Simulation summary

Calculations on HgKRbBr4 [Cmcm] with r²SCAN yield a heat of formation of -1.36 eV atom⁻¹.
Calculations on AgDySb2 [P4/nmm] with r²SCAN (remark: 4f moments left out) yield a magnetization M of 0.00 Bohr magnetons per atom. In experiments on it, the saturation moment per atom is 2.525 μB (in a saturating field, in the basal plane, 2 K, magnetisation).
Calculations on CaMn3Fe3P4 [P-6m2] with PBE yield a magnetization M of 0.72 Bohr magnetons per atom.
With DD-r2SCANH with spin-orbit coupling, we obtain for gamma-TeO2 an energy by which the lowest direct gap exceeds the band gap with the DD-r2SCANH functional of 0.22 eV.